Computed values

monoclinic Cu2NiSnO4 (P2/m) was studied in PBEsol+U, where its maximum atom-resolved spin moment equals 1.782 μ_B.

triclinic Mg4Sn3GeN8 (P1) was studied in DFT-PBEsol, where its ⟨ε∞⟩ equals 5.871 and its direction-averaged n(0) equals 2.423.

Within SCAN+rVV10, tetragonal KRbRuS2Cl4 (I-4m2) is found to have a calculated direct band gap of 0.806 eV.

rhombohedral RbCeS2 (R-3m) (-1.2% uniaxial deformation along [1-100]) was studied in DFT-PBEsol, where its calculated VBM–CBM gap equals 0.00 eV.

monoclinic Y2ZrN3 (C2/m) was studied in DFT-r2SCAN, where its density of states within about 0.4 eV of the Fermi energy equals 0.191 states/eV per atom and its frequency of the highest optical mode at Γ in the computed cell equals 569.8 cm^-1.

Within rev-vdW-DF2, Si4C3Ge (Pmm2) (+2% biaxial strain in the (001) plane) is found to have a volume per atom of 12.8 A^3/atom.

As measured, BP (F-43m) has a band gap of 2.0 eV (300 K). Within SCAN0, cubic BP is found to have a calculated VBM–CBM gap of 2.83 eV.

Within SevenNet-0 (machine-learned potential), Ir5Pt (Cmmm) is found to have a K0 of 307 GPa.